With B1WC, we obtain for a neutral vacant tellurium site (6-fold site) in monoclinic Bi2Sb2Se3Te3 (space group C2/m) (30-atom simulation cell) (remark: doubtful) a theoretical largest energy gap near the Fermi level of 0.420 eV and a theoretical HOMO-LUMO gap of 0.420 eV. With OFR2, we obtain for monoclinic Pb2Ti4O9F2 (space group C2/m) a theoretical largest energy gap near the Fermi level of 2.479 eV and a theoretical HOMO-LUMO gap of 2.479 eV. In the lab, it shows a band gap of 3.0 eV (powder, UV-visible diffuse reflectance). Calculations on monoclinic SrYCuS3 (space group P21/m) with vdW-DF3-opt2 yield a theoretical largest energy gap near the Fermi level of 0.740 eV and a theoretical HOMO-LUMO gap of 0.740 eV. With PBEsol, we obtain for a substitutional cadmium impurity at the iron site in cubic Cs2RbFeF6 (space group Fm-3m) (1 out of 4) a theoretical largest energy gap near the Fermi level of 1.091 eV and a theoretical HOMO-LUMO gap of 0.000 eV. Calculations on monoclinic Cu2ZnSiSe3Te (space group Cm) with PBEsol+D3(BJ) yield a theoretical largest energy gap near the Fermi level of 0.263 eV and a theoretical HOMO-LUMO gap of 0.263 eV. With r2SCAN+rVV10, we obtain for Ge substituting for Al in AlSb (space group F-43m) (1 in 27) a theoretical largest energy gap near the Fermi level of 0.508 eV and a theoretical HOMO-LUMO gap of 0.000 eV. When undoped AlSb (F-43m) is measured, the band gap is 1.6 eV. With r2SCAN+D3(BJ)-ATM, we obtain for a substitutional germanium impurity at the nitrogen site (5-fold site) in tetragonal Rb2N3I (space group P4/mbm) (1 out of 12) (remark: doubtful) a theoretical largest energy gap near the Fermi level of 1.210 eV. Calculations on monoclinic Cd2HgSeTe2 (space group C2) with TM yield a theoretical largest energy gap near the Fermi level of 0.501 eV and a theoretical HOMO-LUMO gap of 0.501 eV. With r²SCAN, we obtain for a neutral vacant aluminum site (site 3 of 5) in monoclinic GaAl5N4P2 (space group Cm) (24-atom simulation cell) a theoretical largest energy gap near the Fermi level of 0.322 eV and a theoretical HOMO-LUMO gap of 0.000 eV. With PBEsol, we obtain for a substitutional tantalum impurity at the aluminum site in monoclinic WAlO4 (space group C2/m) (dopant: Ta, 16.7%) a theoretical largest energy gap near the Fermi level of 0.951 eV and a theoretical HOMO-LUMO gap of 0.000 eV. With TM, we obtain for a substitutional lead impurity at the silicon site in orthorhombic silicon(IV) sulfide (dopant: Pb, 10%) (remark: doubtful) a theoretical largest energy gap near the Fermi level of 1.564 eV. With HSE06, we obtain for a neutral tellurium self-interstitial in orthorhombic Cd4SSe2Te (space group Amm2) (32-atom simulation cell) a theoretical largest energy gap near the Fermi level of 0.531 eV and a theoretical HOMO-LUMO gap of 0.531 eV. Calculations on a substitutional chlorine impurity at the boron site (5-fold site) in orthorhombic magnesium tetraboride (space group Pnma) (1 out of 32) with HSE06 yield a theoretical largest energy gap near the Fermi level of 1.016 eV and a theoretical HOMO-LUMO gap of 1.016 eV. Calculations on a substitutional cadmium impurity at the mercury site in tetragonal AgHg2GaTe4 (space group I-42m) (1 out of 8) with HSE06 yield a theoretical largest energy gap near the Fermi level of 0.638 eV and a theoretical HOMO-LUMO gap of 0.638 eV. With CAM-B3LYP, we obtain for a substitutional nickel impurity at the titanium site in LiNbO3-type zinc metatitanate (space group R3c) (1 out of 8) a theoretical largest energy gap near the Fermi level of 5.638 eV and a theoretical HOMO-LUMO gap of 5.638 eV. As measured, undoped ZnTiO3 (R-3) has a band gap of 3.1 eV. Calculations on a substitutional lithium impurity at the zirconium site in zircon (ZrSiO4) (1 out of 6) with LDA yield a theoretical largest energy gap near the Fermi level of 4.329 eV and a theoretical HOMO-LUMO gap of 0.000 eV. In experiments on undoped ZrSiO4 (body-centred tetragonal, I41/amd), the band gap is 6.5 eV (approximate).